DFT results

Within PET-OMat-S (machine-learned potential), NiYC2 (Amm2) (remark: without LO-TO splitting) is found to have an ω_max(Γ) of 1315 1/cm. Within DFT-PBEsol, Ba3As3P3N8O6 (P1) (remark: doubtful: the cell isn't fully relaxed) is found to have an atomic volume of 13.8 Å^3/atom. Within HSE06+D3, C3H12GaN (R3m) (remark: without LO-TO splitting) is found to have an ω_max(Γ) of 3151 1/cm. Within MN12-SX, SrBa2SeO6 (Fm-3m) (in the unit cell of Ba2CaSeO6) is found to have a calculated E_gap of 5.56 eV. ordered Si0.25Ge0.75S2 (P1) was studied in HSE06+D3(BJ), where its calculated E_gap equals 3.44 eV. VMo2Mn (F-43m) was studied in DFT-r2SCAN, where its softest optical mode frequency at q = 0 (negative if unstable) equals 213.2 1/cm. Within MACE-MPA-0 (machine-learned potential), hexagonal diamond tin (biaxial ε∥ = -1.5%, (0001) plane) is found to have an atomic volume of 34.8 Å^3/atom. In experiments on unstrained Sn (I41/amd), the volume is 27.06 Å³/atom (298 K, diffraction). Within HSE06+D3, SiSSe (Ima2) (P = 6 GPa) is found to have a calculated E_gap of 2.64 eV. Within PBEsol+D3(BJ), ordered BeSe0.4Te0.6 (I-4m2) is found to have a hole eff. mass (directional harmonic avg.) of 0.312 m₀. Within DFT-PBEsol, SnSrBaO4 (Cmcm) is found to have a bulk modulus B of 115 GPa. CuCoTi (Cmcm) was studied in SevenNet-l3i5 (machine-learned potential), where its softest optical mode frequency at q = 0 (negative if unstable) equals 76.32 1/cm. ScNiCoIn (F-43m) was studied in GAM, where its total magnetic moment per atom equals 0.27 μB/atom. Cd2BeSTe2 (P6_3mc) (in the unit cell of BeZn2STe2) was studied in DFT-HSE06, where its calculated E_gap equals 1.44 eV. CoMo4Si (I422) was studied in MACE-MPA-0 (machine-learned potential), where its Hill shear modulus equals 89.84 GPa, its Hill-averaged Young's modulus equals 243.0 GPa, its elastic stiffness coefficient c11 equals 379.0 GPa, its elastic stiffness coefficient c12 equals 205.1 GPa, its elastic stiffness coefficient c13 equals 218.3 GPa and its elastic stiffness coefficient c33 equals 440.4 GPa. Zr3VC2N2 (P-6m2) was studied in DFT-HSE06, where its calculated E_gap equals 0.00 eV. NaNb3O8 (C2/c) was studied in DFT-r2SCAN, where its enthalpy of formation equals -2.85 eV/atom. Al2NiMo (Fm-3m) (biaxial ε∥ = +3%, (001) plane) was studied in DFT-r2SCAN, where its ρλ perpendicular to the c-axis equals 7.195 10⁻¹⁶ Ω m², its ρ0λ along c equals 7.689 10⁻¹⁶ Ω m² and its average in-plane stress (tensile positive) equals 6.299 GPa. Ca6SeTe3S2 (C2) was studied in DFT-r2SCAN (remark: doubtful), where its average electron effective mass equals 0.40 m₀. Zr2Hf2CN3 (Pmmm) was studied in PET-MAD-S 1.6 (machine-learned potential), where its Hill shear modulus equals 148.0 GPa, its Hill-averaged Young's modulus equals 360.8 GPa, its ν_VRH equals 0.219, its polycrystalline longitudinal elastic wave velocity vl equals 6.364 km/s, its polycrystalline shear wave velocity equals 3.817 km/s and its Debye temperature derived from elastic moduli equals 547.2 K. gallium(III) nitride (shear strain of +6.75% between the [1-100] and [11-20] directions) was studied in GFN1-xTB (tight binding), where its softest optical mode frequency at q = 0 (negative if unstable) equals 96.52 1/cm. La6Sb3Se2S (C2/m) was studied in mBEEF, where its enthalpy of formation equals -1.77 eV/atom. NiAu2In4 (R-3m) (on the lattice of PdAu2In4) was studied in PBEsol+DMFT, where its highest long-lived on-site d-electron moment in the paramagnetic (PM) phase equals 0.060 μB, its max. instantaneous d moment equals 0.971 μB and its ratio of the quasiparticle effective mass to the band mass equals 1.100. ZrCdNAs (R-3m) was studied in DFT-PBEsol, where its atomic volume equals 17.3 Å^3/atom. Within DFT-PBEsol, In3Al3P5Bi (P3m1) (remark: without LO-TO splitting) is found to have an ω_max(Γ) of 430 1/cm.